According to DFT-PBEsol, Si₂GeO₆ [C222] has an electron effective mass of 0.54 m_e.

At the PET-OMat-S (machine-learned potential) level, KBi2 [Fd-3m] shows a volume of 36.8 Å³/atom.

At the RPBE level, a 2D sheet of HfSeO (remark: doubtful) shows an ionization potential of 3.78 eV.

In the lab, unstrained CuInO2 (3-layer polytype, R-3m) shows a highest zone-centre phonon of 678 cm⁻¹ (powder, Raman). According to DFT-PBEsol, 2H delafossite copper indium oxide (-3% biaxial strain in the (0001) plane) (remark: without LO-TO splitting) has a highest zone-center phonon of 720 cm-1.

At the DFT-PBEsol level, BaScBO₃F₂ [P6̄2c] shows a density of 4.549 g/cm³, a mean distance to the nearest neighbour of 1.803 Å, a lattice constant a of 4.966 Å, a lattice constant c of 9.541 Å and a mean distance from the Sc site to its 5 nearest neighbours of 2.023 Å.

At the LDA+U level, BST50 (BaSrTi₂O₆) [Pm] (-3% uniaxial strain along [100]) (remark: doubtful) shows a hole mass (harmonic mean over directions) of 1.237 m_e.

At the DFT-PBE level, TaC [P63/mmc] shows a lowest optical phonon at the zone centre (negative if imaginary) of 172.6 cm⁻¹.

According to MACE-MPA-0 (machine-learned potential), AlMo intermetallic [Cmmm] (on the lattice of TiMo) has a lowest optical phonon at the zone centre (negative if imaginary) of -81.40 cm⁻¹.